Calculated properties

With DFT (r2SCAN), we obtain for Sc₃GaO₆ (R3) a median optical transition energy of 8.537 eV.
With r2SCAN50, we obtain for Ba₂OHI (P-1) (P-1 order with 43% unlike pairs) (remark: doubtful: it includes the strain energy of another functional's geometry) an energy relative to the C2/m ordering of -3.719 meV/atom.
With hybrid DFT (HSE06), we obtain for andalusite (Al₂SiO₅) (at 16 GPa) a calculated E_g^dir of 7.215 eV and a median optical transition energy of 16.07 eV. As measured, Al2SiO5 (andalusite, Pnnm) at ambient pressure has a band gap of 9.2 eV (300 K, normal-incidence specular reflectance).
Calculations on β-magnesium molybdate with DFT (r2SCAN) (remark: doubtful) yield an orientationally averaged effective hole mass (harmonic average) of 2.362 m₀.
With DFT (LDA), we obtain for NaLiMnS₂ (Cm) a largest local magnetic moment (spin contribution) of 3.913 Bohr magnetons.
Calculations on MnRh₂Pt₆ (C2/m) with DFT (PBEsol) (remark: not the ground state) yield an average volume per atom of 14 Å3/atom.
Calculations on C₂₄H₁₆S₂ (P2₁/c) (at 1.5 GPa) with HSE06+D3 yield a calculated band gap of 2.4 eV.
With DFT (PBEsol), we obtain for YTeSe₂O (P4/nmm) (on the lattice of LaTeSe2O) a calculated band gap of 0.0 eV.
Calculations on ordered ZnSe₀.₈Te₀.₂ (R3m) with Stillinger-Weber (force field) yield an elastic tensor component C44 of 24.49 GPa, a Hill-averaged Poisson ratio of 0.315, a longitudinal wave velocity of the polycrystalline aggregate of 4.674 km s⁻¹, an aggregate shear-wave velocity V_S of 2.429 km s⁻¹ and a Debye temperature (elastic) of 280.5 K.
Calculations on MnRh2Ge4 (P4/mmm) with DFT (PBEsol) yield an average volume per atom of 15 Å3/atom.
Calculations on YCoZn₄ (F-43m) with optPBE-vdW yield a calculated E_g^dir of 0.566 eV.
With WC, we obtain for Ge13C3 (R3m) an electronic density of states near the Fermi level (within about 0.4 eV) of 0.079 states/eV per atom.
Calculations on LaIr2Zn2 (I4/mmm) (+1.8% shear strain between [100] and [001]) with hybrid DFT (HSE06) yield an electronic density of states near the Fermi level (within about 0.2 eV) of 0.311 states/eV per atom, a strain energy E_s of 0.425 meV/atom and a stress in shear of 0.387 GPa.
Calculations on Lu₂Si₂O₇ (lutetium pyrosilicate) (C2/m) (+1.12% shear strain between [001] and [010]) with hybrid DFT (HSE06) yield a calculated E_g^dir of 6.506 eV, an orientationally averaged effective hole mass (harmonic average) of 2.535 m₀, a strain energy E_s of 0.396 meV/atom and a stress in shear of 0.899 GPa. In experiments on unstrained Lu2Si2O7 (C2/m), the optical gap is 7.15 eV (10 K, exciton peak in synchrotron VUV luminescence excitation).
Calculations on ZnCoAl₄O₈ (F-43m) with DFT (PBEsol) yield an electron effective mass m* of 2.65 m₀.
With MACE-MPA-0 (machine-learned potential), we obtain for Nb₅Pd₂ (I4/mmm) an average volume per atom of 17 Å3/atom.
With DFT (r2SCAN), we obtain for MnCoNi14 (Amm2) an electronic density of states near the Fermi level (within about 0.4 eV) of 1.045 states/eV per atom, a spin polarization ratio near the Fermi energy of -72.34 % and a largest local magnetic moment (spin contribution) of 3.548 Bohr magnetons.
With MS0, we obtain for Sb4MnSe8 (R-3m) (+2.4% biaxial strain in the (0001) plane) a calculated band gap of 0.0 eV.
With vdW-DF3-opt2, we obtain for LiAgF₂ (Pmma) an average volume per atom of 13 Å3/atom.
Calculations on 1T-platinum disulfide (P-3m1) (+6.75% shear strain between [11-20] and [0001]) with DFT (r2SCAN) yield a calculated E_g^dir of 0.895 eV.
Calculations on ZrCuSi (P63/mmc) with HSE12s yield a lowest q = 0 optical phonon frequency ν_opt (minus sign if imaginary) of 107.2 1/cm.
Calculations on YPdGa (P-62m) with AM05 (remark: doubtful) yield an electronic density of states near the Fermi level (within about 0.2 eV) of 0.667 states/eV per atom.
With hybrid DFT (HSE06), we obtain for AgGaTe₂ (silver gallium telluride) (I-42d) (+1.5% biaxial strain in the (001) plane) a calculated band gap of 1.2 eV. As measured, unstrained AgGaTe2 (chalcopyrite, I-42d) has a band gap of 1.31 eV (300 K, direct).
Calculations on TiRuFeGe (F-43m) with DFT (PBEsol) (remark: without LO-TO splitting) yield a highest-frequency Γ mode without LO–TO splitting of 270 1/cm.